Computed values

CaWO3 (No. 167)
functional: MACE-MPA-0 (machine-learned potential)
volume per atom: 12.7 Å³ per atom

BaRhPO6 (P312)
functional: HISS
volume per atom: 13.1 Å³ per atom

rhombohedral bismuth selenide
functional: LDA
volume per atom: 27.2 Å³ per atom
experiment: volume 28.38 Å³/atom (diffraction)

TaNi2As2 (No. 164)
functional: vdW-DF-cx
volume per atom: 15.3 Å³ per atom